First-principles data

DFT-r2SCAN predicts that a (100) slab of PtAsP (P2₁3, no. 198) has an ionization potential (IP) of 5.4 eV.

DFT-r2SCAN gives Zr₃AlN (Cmcm, no. 63) (elements: metals) a lowest energy change on exchanging the positions of two dissimilar atoms of 3.31 eV.

DFT-r2SCAN gives Zr3CoGe2 (Pnma) a volume of 18 Å3/atom.

DFT-r2SCAN gives BaAu₁₁In (C2/m, no. 12) a formation energy per atom of -0.3 eV per atom.

r²SCAN+rVV10 predicts that Pb₂TeO₅ (C2/c, no. 15) has a calculated density of 8.87 g/cm³, an energy above the convex hull of competing phases of -33 meV atom⁻¹ and an E_coh of 4.17 eV per atom. In experiments on it, the density is 8.806 g/cm³ (ottoite, calculated from X-ray cell).

r²SCAN+rVV10 gives the boron interstitial in CdZn₄Te₄Se (Imm2, no. 44) a single-atom boron binding energy in the host of -3.96 eV, a volume occupied by a single inserted B atom of 19.9 Å3 and a net spin moment change of the simulation cell after inserting one boron atom of 1 Bohr magnetons.

the study of adsorption in HSE06 (starting from r²SCAN's structures) gives a (101̄1) slab of Pd₃S₂ (R32, no. 155) a H adsorption energy (HSE06) of -0.22 eV, a S adsorption energy (HSE06) of 0.22 eV and a HSE06 adsorption energy of H relative to that of S of -0.44 eV.

DFT-r2SCAN gives Cu₅Zn₄Te₃O₁₈ (C2/c, no. 15) a volume of 11 Å3/atom. As measured, Cu5Zn4Te3O18 (C2) has a volume of 11.27 Å³/atom (diffraction).

DFT-r2SCAN gives a (112) slab of Mn₄Fe₃Al (Pmmm, no. 47) a γ_surf of 1.9 J m⁻².

DFT-r2SCAN predicts that spinel Y₂MgS₄ has a volume of 25 Å3/atom.

GW (G0W0 from r²SCAN) predicts that Ba2ZrF8 (Pnma) (start: r²SCAN) has a computed VBM–CBM gap of 10.5 eV.

G0W0 with the Wannier-Mott model (from r²SCAN) gives ZnAl₄As₄Se (R3m, no. 160) (remark: with the binding by the Wannier-Mott model) a G0W0-BSE energy of the first direct exciton of 2.74 eV.

DFT-PBEsol gives Zr₃SiO (Cmcm, no. 63) a volume of 16 Å3/atom.

DFT-r2SCAN predicts that Fe₃NiSi (P2₁3, no. 198) has a volume of 12 Å3/atom.

DFT-r2SCAN predicts that Be₃₅AuO₃₆ (P3m1, no. 156) has a calculated density of 3.54 g/cm³, an energy above the convex hull of competing phases of 78 meV atom⁻¹ and an E_coh of 6.14 eV per atom.

HSE06 with spin-orbit coupling where it matters, over all directions gives wurtzite-derived Zn₂PN₃ a me* of 0.35 m_0.

PBEsol, at the ground state's structure predicts that aluminate sodalite Sr₄Al₆O₁₂S has a Ce(III) 5d level depth below EC (est.) of 0.04 eV.

DFT-HSE06 predicts that BaHfSe₃ (P1̄, no. 2) has a computed minimum direct energy gap of 0.62 eV and a computed electronic band gap Eg with SOC included of 0.47 eV.

r²SCAN+rVV10 predicts that Ti₅N₂ (C2/c, no. 15) has a bulk elastic modulus of 187 GPa.

PBE0 gives Ag₂CuCoO₄ (P2/m, no. 10) a volume of 11 Å3/atom.

r²SCAN+rVV10 predicts that InSn2Ge4Te8 (P-1) has a bulk elastic modulus of 26 GPa.

the study of a defect (r²SCAN+rVV10, against HSE06's band edges, with one trapped carrier's self-interaction removed) predicts that Na on Cd's site in Cd4Se3S (Pmn21) has a defect formation energy at mid-gap under the most favorable growth conditions of 0.68 eV.

DD-RSH-CAM with spin-orbit coupling gives Ag2HgSe2 (C2/m) a computed bandgap difference (lowest direct − fundamental, DD-RSH-CAM) of 0.40 eV.

r²SCAN+rVV10 gives Ag₂GeTe₂Se (Cmc2₁, no. 36) a calculated density of 5.98 g/cm³, an energy above the convex hull of competing phases of 44 meV atom⁻¹ and an E_coh of 3.10 eV per atom.